formula	space group	system	theory	calculated bandgap energy [eV]	experiment
PSe2	R-3m	-	HSE12s	0.00	-
Ca2TaHfO6	R3	-	HSE06	0.00	-
Lu₂S₃ (lutetium(III) sulfide)	R3̄m	-	vdW-DF2	2.22	Lu2S3 (R-3c): band gap 3.44 eV (295 K, optical absorption edge)
TiNi₄Al₅	P4/mmm	-1% biaxial strain in the (001) plane	HSE06	0.00	-
C₈H₅ClN₄	P1̄	at 3 GPa	vdW-DF3-opt2	2.21	-
Li₂SiWO₆	R3	-	HSE06	4.64	-
K2LiAg3V2O8	P-4	+2% biaxial strain in the (001) plane, other dimensions held	r²SCAN	1.99	-
Co5In2Ni	R3m	-	HSE06	0.00	-
Ta₄Mo₃	C2/m	+1% biaxial strain in the (001) plane, other dimensions held	r²SCAN	0.00	-
Na₂AuGaF₆	C2/m	-	M05-2X	8.19	-
Fr₃Cs₂AgSbP	R3m	-	AK13	2.17	-
CaCu₂O₃	Pmmn	+1% biaxial strain in the (001) plane, other dimensions held	optB86b-vdW	0.00	-
In₂Ga₂P₃As	Pm	-0.75% biaxial strain in the (001) plane	optB88-vdW	0.00	-
Co₂PtNi	Pmma	-	PBEsol	0.00	-
K2Cu	P6/mmm	-	AM05	0.00	-
GeGaF5	C2/c	-	HSE06	5.63	-
CSe₂ (carbon diselenide)	Pa3̄	at 3 GPa	DD-r²SCANH	3.20	-
Ca₂CdPSb	Cmc2₁	+1% uniaxial strain along [100]	HSE06	1.43	-
Cs₂AuH₅	I4mm	-1% biaxial strain in the (001) plane	PBEsol+D4	1.19	-
TiSOCl₆	P1̄	at 2 GPa	HSE06+D3(BJ)	3.51	-
Cs₄CdSc₂Cl₁₂	R3̄m	-	HSE06	5.03	-
stannite copper cadmium germanium selenide	I4̄2m	-3% biaxial strain in the (100) plane	PBEsol	0.00	unstrained Cu2CdGeSe4 (α, stannite type, I-42m): band gap 1.2 eV
ZrGa2-type TiAl₂	-	+1.5% biaxial strain in the (100) plane	HSE06	0.00	-
C14H10	P21	at 3 GPa	HSEsol	3.23	-